First-principles data

| formula | symmetry | system | method | mean atomic volume [Å^3/atom] | experiment |
|---|---|---|---|---|---|
| ordered Hf0.5Ti0.5Si | No. 11 | +2% uniaxial strain along [010] | DFT (PBE) | 16.2 | - |
| C54-TiSi2 | - | - | PET-MAD-S 1.6 (machine-learned potential) | 13.9 | volume 14.14 Å³/atom (diffraction) |